Computed values

Mn2Fe3Rh2Ni3 (P4/mmm) was studied in PET-OMat-S (machine-learned potential), where its mean atomic volume equals 12.0 Å³/atom.

Within r2SCAN, AuAlS2 (P42/m) is found to have a mean atomic volume of 26.7 Å³/atom.

Within r²SCAN+D3(BJ), N (R-3c) (remark: doubtful: two programs disagree under rev-vdW-DF2) is found to have a mean atomic volume of 19.1 Å³/atom.

Experimentally, USb2 (P4/nmm) has a volume of 26.59 Å³/atom (diffraction). Within PET-OMat-S (machine-learned potential), USb2 (P4/nmm) is found to have a mean atomic volume of 27.0 Å³/atom.

Within PET-OMat-S (machine-learned potential), Sc4GaC2Pb (P-6m2) is found to have a mean atomic volume of 18.3 Å³/atom.

Al2NiRu (P4/mmm) was studied in r2SCAN, where its mean atomic volume equals 12.6 Å³/atom.

Sn2Ge5Te7 (R-3m) was studied in PBEsol, where its mean atomic volume equals 27.2 Å³/atom.

Fe2Ti3Zr6Hf3Se4 (P31m) was studied in r²SCAN+rVV10, where its mean atomic volume equals 18.2 Å³/atom.